First-principles data

Pd2SeS3 in Pc | TPSS | DOS within ~0.4 eV of EF: 0.169 states/eV per atom
tetragonal Al12MoCrTi2 in P4/mmm, +0.75% [100] uniaxial strain | r²SCAN | total magnetic moment per atom: 0.13 Bohr magnetons per atom
layered perovskite Nb2LaLiO7 in I-4m2 | GGA-PBEsol | ΔEf: -2.88 eV/atom
monoclinic Mn3TaB4 in Pm | GGA-PBE | largest atomic spin magnetic moment: 1.240 μ_B
monoclinic Mo2WTaSe8 in Cm, +2.25% [010] uniaxial strain | PBE+D3(BJ) (remark: doubtful) | DOS within ~0.4 eV of EF: 0.270 states/eV per atom
CoAg3Cu2 in P4mm | GGA-PBE | total magnetic moment per atom: 0.26 Bohr magnetons per atom
CdSnSSe, nanosheet | GGA-PBEsol | electron affinity χ: 3.74 eV
rhombohedral GeAsSbSe4 in R3m | vdW-DF-C09 | ΔEf: -0.08 eV/atom
trigonal HgSrBaAs2 in P3m1, +3% [1-100] uniaxial strain | GGA-PBEsol | cell volume per atom: 30.0 A^3/atom
tetragonal AlGaSb2 in P-4m2, (001) in-plane biaxial strain of -3% | GGA-PBE | a-axis length: 4.275 Å | c lattice constant: 6.371 Å | theoretical density: 4.853 g/cm³ | mean nearest-neighbour distance: 2.664 Å | smallest first-neighbour distance of aluminum: 2.668 Å | first-shell Al bond distance (max.): 2.668 Å
orthorhombic AlGaIn2P4 in Fmm2 | HSE06@PBE | calculated electronic band gap: 1.98 eV; vs experiment: Al0.25Ga0.25In0.5P (alloy, F-43m): band gap 2.25 eV (disordered alloy, at direct-indirect crossover composition)
In3P2As in I-4m2 | GGA-PBE | bulk modulus K: 55 GPa
tetragonal Al3SbAs2 in I-4m2 | GGA-PBEsol (remark: doubtful) | average ε∞: 10.64 | long-wavelength refractive index n∞ averaged over polarisation directions: 3.262
tetragonal tantalum dioxide fluoride (TaO2F) in P4_2/mmc, (001) in-plane biaxial strain of -3% | HSE06@PBE | calculated direct band gap: 4.475 eV; vs experiment: unstrained TaO2F (Pm-3m): optical gap 4.1 eV (powder, diffuse reflectance)
rhombohedral AgLiCl2 in R-3m, under uniaxial strain of +1.6% in the [1-100] direction, other dimensions fixed | GGA-PBEsol | mean nearest-neighbour distance: 2.615 Å | smallest first-neighbour distance of silver: 2.724 Å | first-shell Ag bond distance (max.): 2.732 Å
tetragonal strontium titanium trioxide (SrTiO3) in P4/mbm, +1.6% (110) biaxial strain, out-of-plane dimension fixed | GGA-PBEsol | energy relative to the unstrained structure: 7.599 meV/atom | half-trace of the in-plane stress tensor (compression negative): 6.564 GPa
monoclinic Ni2CoFe3 in C2/m, +2% [001] uniaxial strain | GGA-PBE | first-shell Ni bond distance (max.): 2.560 Å | mean strain normal to the load axis: -0.662 %
rock-salt calcium monosulfide, +2.4% (111) biaxial strain, out-of-plane dimension fixed | mBJ (remark: doubtful: the gap is so narrow that the bands may be crossed or inverted) | calculated electronic band gap: 0.08 eV; vs experiment: unstrained CaS (Fm-3m): band gap 4.41 eV
BaCu2S2 in I4/mmm, +1% uniaxial strain along [100] | PBE+D3 (remark: without LO-TO splitting) | highest Γ-point phonon frequency: 289 cm-1
tetragonal Sn3Cd3Zn2O8 in P4mm, at 1 GPa | vdW-DF-cx | calculated electronic band gap: 0.00 eV
perovskite barium metastannate, +0.5% [001] uniaxial strain | GGA-PBEsol | cell volume per atom: 14.1 A^3/atom; vs experiment: unstrained BaSnO3 (Pm-3m): volume 13.87 Å³/atom (diffraction)
orthorhombic monostrontium ruthenate (SrRuO3) in Pnma, -1% [001] uniaxial strain | GGA-PBEsol | DOS within ~0.4 eV of EF: 0.832 states/eV per atom | energy relative to the unstrained structure: 0.591 meV/atom | σ (uniaxial, tension positive): -1.567 GPa
beta-trisilicon tetranitride in P6_3/m, -1% [1-100] uniaxial strain | GGA-PBE (remark: without LO-TO splitting) | highest Γ-point phonon frequency: 1032 cm-1; vs experiment: unstrained Si3N4 (P63/m): highest zone-centre phonon 1047 cm⁻¹ (Raman)
rhombohedral NiCo3Si4 in R3 | GFN1-xTB (tight binding) | cell volume per atom: 11.7 A^3/atom